Simulation summary

EAM (force field) predicts that Au7Ni (Fm-3m) (remark: without LO-TO splitting) has an ω_max(Γ) of 137 1/cm.
PET-OMat-S (machine-learned potential) gives Si3N2P2 (P21/m) (remark: without LO-TO splitting) an ω_max(Γ) of 972 1/cm.
vdW-DF-C09 predicts that rock-salt NNb (remark: without LO-TO splitting) has an ω_max(Γ) of 404 1/cm.
GFN1-xTB (tight binding) gives CN2Ti3 (C2/m) (remark: without LO-TO splitting) an ω_max(Γ) of 558 1/cm.
Tersoff (force field) predicts that GeSi2 (C2/m) (+3.6% uniaxial strain along [100]) (remark: without LO-TO splitting) has an ω_max(Γ) of 507 1/cm.
PET-OMAD-S (machine-learned potential) gives As2Ni (C2/c) (remark: without LO-TO splitting) an ω_max(Γ) of 318 1/cm.
PET-MAD-S 1.6 (machine-learned potential) gives As2B4PSb (R3m) (remark: without LO-TO splitting) an ω_max(Γ) of 746 1/cm.
In experiments on unstrained Te (trigonal, P3121), the highest zone-centre phonon is 140 cm⁻¹ (300 K, Raman scattering). PBE+D3(BJ) gives trigonal Te (-2.25% equibiaxial strain in (0001), other strain components zero) (remark: without LO-TO splitting) an ω_max(Γ) of 129 1/cm.
DFT (PBE) predicts that AgW (Pm-3m) (pressure: 2 GPa) (remark: without LO-TO splitting) has an ω_max(Γ) of 156 1/cm.
PET-MAD-S 1.6 (machine-learned potential) gives AgCl2Na (R-3m) (remark: without LO-TO splitting) an ω_max(Γ) of 185 1/cm.
AM05 gives Al3HgLa (I4mm) (remark: without LO-TO splitting) an ω_max(Γ) of 360 1/cm.
SevenNet-l3i5 (machine-learned potential) predicts that Sr2ScNbO6 (I4/m) (remark: without LO-TO splitting) has an ω_max(Γ) of 786 1/cm.
DFT (PBE) predicts that Ag2O2Pd (Immm) (pressure: 2 GPa) (remark: without LO-TO splitting) has an ω_max(Γ) of 451 1/cm.
PET-MAD-S 1.6 (machine-learned potential) predicts that antiperovskite Ca3PbO (Pm-3m) (remark: without LO-TO splitting) has an ω_max(Γ) of 289 1/cm.
SevenNet-l3i5 (machine-learned potential) gives Fe5Co2Pt2Ni (P4/mmm) (remark: doubtful: it relaxed to a cell whose proportions differ from the given one's by over 8%; without LO-TO splitting) an ω_max(Γ) of 362 1/cm.
PET-MAD-S 1.6 (machine-learned potential) predicts that S10Ta3V (Pm) (remark: doubtful: it relaxed to a cell whose proportions differ from the given one's by over 8%; without LO-TO splitting) has an ω_max(Γ) of 610 1/cm.